Calculated properties

BBa<sub>2</sub>Cl<sub>17</sub>Zr<sub>6</sub> [I4/m, tetragonal] | r2SCAN+rVV10 | volume: 24.7 Å³/atom; vs lab value: volume = 25.01 Å³/atom (diffraction)